L21 NbCo2Ga: calculated and measured properties

Lattice constant a: lab: 5.95 Å; 5.954 Å (Cu2MnAl type) | calculated: DFT (r2SCAN) 5.924 Å; DFT-PBEsol 5.878 Å
Volume: lab: 13.17 Å³/atom (diffraction) | calculated: MS1 12.96 Å³/atom; WC 12.85 Å³/atom; MACE-MPA-0 (machine-learned potential) 13.07 Å³/atom; DFT-PBE 13.23 Å³/atom; r2SCAN+rVV10 12.88 Å³/atom; CHGNet 0.3.0 (machine-learned potential) 13.19 Å³/atom; DFT-PBEsol 12.7 Å³/atom; DFT (r2SCAN) 12.99 Å³/atom; SCAN 12.94 Å³/atom
Net moment: lab: 0.4475 μB (saturation moment per atom, 10 K, magnetization); 0.4525 μB (saturation moment per atom, 5 K, SQUID magnetometry) | calculated: DFT-PBEsol 0.498 μB/atom; hybrid DFT (HSE06) 0.526 μB/atom; r2SCAN+rVV10 0.5 μB/atom; MS1 0.5 μB/atom; BLYP 0.465 μB/atom; BEEF-vdW 0.5 μB/atom; r2SCAN+SOC 0.5 μB/atom; SCAN 0.5 μB/atom; DFT (LDA) 0.413 μB/atom; WC 0.499 μB/atom; DFT (r2SCAN) 0.5 μB/atom; DFT-PBE 0.5 μB/atom